[r²SCAN] trigonal NiVTe₂ (space group P3̄m1): largest atomic moment = 2.41 μB, magnetisation = 0.00 T, size of the spin polarisation at Fermi level = 0.00 %
[r²SCAN] RbMnO2 (space group P-1): largest atomic moment = 3.11 μB, magnetisation = 0.00 T, lead of parallel spins over the best other order = -83 meV per magnetic atom
[r²SCAN] Cu3Au-type Ni₃In: largest atomic moment = 0.37 μB, magnetisation = 0.22 T, size of the spin polarisation at Fermi level = 64 %, lead of parallel spins over the best other order = 26 meV per magnetic atom
[r2SCAN+D4] trigonal Ta₂PtSe₆ (space group P3̄1m) (remark: the magnetic order is undecided): largest atomic moment = 0.48 μB, magnetisation = 0.00 T, size of the spin polarisation at Fermi level = 0.00 %, lead of parallel spins over the best other order = 0.0 meV per magnetic atom
[r2SCAN+U] η-manganese(II) nitride (space group I4/mmm): largest atomic moment = 3.77 μB, magnetisation = 0.00 T, size of the spin polarisation at Fermi level = 0.00 %, lead of parallel spins over the best other order = -249 meV per magnetic atom [observed: ordered moment = 3.4 μB (for Mn, 11 K, neutron powder diffraction)]
[r²SCAN] monoclinic MgIrO₄ (space group P2/c): largest atomic moment = 0.87 μB, magnetisation = 0.00 T, lead of parallel spins over the best other order = -135 meV per magnetic atom
[r2SCAN+rVV10] monoclinic Fe₃Co₇ (space group C2/m): largest atomic moment = 3.00 μB, magnetisation = 2.30 T, size of the spin polarisation at Fermi level = 62 %, lead of parallel spins over the best other order = 162 meV per magnetic atom [observed: Fe3Co7 (Im-3m): saturation magnetisation = 1.933 T (298 K)]
[r²SCAN] tetragonal Fe₈Pt (space group I4/mmm): largest atomic moment = 2.91 μB, magnetisation = 2.37 T, size of the spin polarisation at Fermi level = 42 %, lead of parallel spins over the best other order = 195 meV per magnetic atom
[r²SCAN] tetragonal Hf₃OsCu₂ (space group P4/mmm): largest atomic moment = 0.28 μB, magnetisation = 0.00 T, size of the spin polarisation at Fermi level = 0.00 %, lead of parallel spins over the best other order = -11.8 meV per magnetic atom
[HSE] liebenbergite (nickel orthosilicate): largest atomic moment = 1.73 μB, magnetisation = 0.00 T, lead of parallel spins over the best other order = -3 meV per magnetic atom [observed: ordered moment = 2.03 μB (for Ni, 2 K, neutron powder diffraction)]
[HSE] perovskite SmTiO₃ (remark: 4f moments left out): largest atomic moment = 0.67 μB, magnetisation = 0.20 T, lead of parallel spins over the best other order = 3 meV per magnetic atom
[r²SCAN] trigonal Na₆Sr₁₈CdRu₅O₃₆ (space group P3̄) (remark: the magnetic order is undecided): largest atomic moment = 1.52 μB, magnetisation = 0.15 T, size of the spin polarisation at Fermi level = 100 %
[r2SCAN+U] monoclinic Mn₅V₄O₁₂ (space group C2/c) (remark: the magnetic order is undecided): largest atomic moment = 4.10 μB, magnetisation = 0.15 T, lead of parallel spins over the best other order = -15 meV per magnetic atom
[r2SCANh] Cd15ReO8Te8 (space group C2): largest atomic moment = 0.76 μB, magnetisation = 0.03 T
[r2SCAN+U] monoclinic CaV₄O₈ (space group C2/m) (remark: the magnetic order is undecided): largest atomic moment = 1.43 μB, magnetisation = 0.42 T, lead of parallel spins over the best other order = 0.0 meV per magnetic atom
[r²SCAN] orthorhombic Gd₃BiO₄Br₄ (space group Amm2) (remark: the magnetic order is undecided): largest atomic moment = 6.86 μB, magnetisation = 0.00 T, lead of parallel spins over the best other order = -3 meV per magnetic atom
[r²SCAN] orthorhombic Tm₄Ga₃Si (space group Pmm2) (remark: 4f moments left out; the magnetic order is undecided): largest atomic moment = 0.07 μB, magnetisation = 0.06 T, size of the spin polarisation at Fermi level = 1 %, lead of parallel spins over the best other order = 3 meV per magnetic atom
[r²SCAN] monoclinic GaSi₃₁O₆₄ (space group C2) (remark: the magnetic order is undecided): largest atomic moment = 0.15 μB, magnetisation = 0.01 T, lead of parallel spins over the best other order = 23 meV per magnetic atom
[HSE] CaVSiO5 (space group C2/c): largest atomic moment = 0.77 μB, magnetisation = 0.00 T, lead of parallel spins over the best other order = -1 meV per magnetic atom
[r²SCAN] tetragonal Ce₄Pd₃Sb₈ (space group P4̄m2): largest atomic moment = 0.93 μB, magnetisation = 0.00 T, size of the spin polarisation at Fermi level = 0.00 %, lead of parallel spins over the best other order = -17 meV per magnetic atom
[r2SCAN+rVV10] orthorhombic V₅As₃ (space group Pnma): largest atomic moment = 1.80 μB, magnetisation = 0.19 T, size of the spin polarisation at Fermi level = 72 %
[r²SCAN] tetragonal NiPd₅ (space group P4/mmm): largest atomic moment = 1.11 μB, magnetisation = 0.36 T, size of the spin polarisation at Fermi level = 67 %, lead of parallel spins over the best other order = 28 meV per magnetic atom
[r²SCAN] tetragonal Sc₂Mo (space group P4/nmm) (remark: the magnetic order is undecided): largest atomic moment = 0.40 μB, magnetisation = 0.11 T, size of the spin polarisation at Fermi level = 23 %, lead of parallel spins over the best other order = 2 meV per magnetic atom
[r²SCAN] tetragonal Ni₃₁In (space group I4/mmm): largest atomic moment = 0.84 μB, magnetisation = 0.75 T, size of the spin polarisation at Fermi level = 76 %, lead of parallel spins over the best other order = 29 meV per magnetic atom
[r²SCAN] hexagonal Ti₃Zn (space group P6₃/mmc) (remark: the magnetic order is undecided): largest atomic moment = 0.66 μB, magnetisation = 0.18 T, size of the spin polarisation at Fermi level = 53 %, lead of parallel spins over the best other order = 2 meV per magnetic atom
[revTPSS] rhombohedral Fe₂Co₅Si (space group R3̄m): largest atomic moment = 2.68 μB, magnetisation = 1.73 T, size of the spin polarisation at Fermi level = 57 %, lead of parallel spins over the best other order = 70 meV per magnetic atom
[r²SCAN] tetragonal TbFe₈Al₄ (space group I4/mmm) (remark: 4f moments left out): largest atomic moment = 2.83 μB, magnetisation = 1.21 T, size of the spin polarisation at Fermi level = 29 %, lead of parallel spins over the best other order = 81 meV per magnetic atom
[r²SCAN] orthorhombic Dy₂Co₂Ga (space group Immm) (remark: 4f moments left out): largest atomic moment = 1.48 μB, magnetisation = 0.30 T, size of the spin polarisation at Fermi level = 7 %, lead of parallel spins over the best other order = 14 meV per magnetic atom
[r2SCAN+U+rVV10] TiVO3 (space group R3c): largest atomic moment = 1.94 μB, magnetisation = 0.00 T, lead of parallel spins over the best other order = -64 meV per magnetic atom
[r²SCAN] tetragonal RhPt₄ (space group I4/m): largest atomic moment = 1.01 μB, magnetisation = 0.37 T, size of the spin polarisation at Fermi level = 6 %, lead of parallel spins over the best other order = 46 meV per magnetic atom
[r²SCAN] HfNi15Ge4 (space group P4/mmm) (remark: the magnetic order is undecided): largest atomic moment = 0.06 μB, magnetisation = 0.02 T, size of the spin polarisation at Fermi level = 25 %, lead of parallel spins over the best other order = 0.0 meV per magnetic atom
[r²SCAN] triclinic Ir₇WN₁₆ (space group P1) (remark: the magnetic order is undecided): largest atomic moment = 0.43 μB, magnetisation = 0.05 T, lead of parallel spins over the best other order = -1 meV per magnetic atom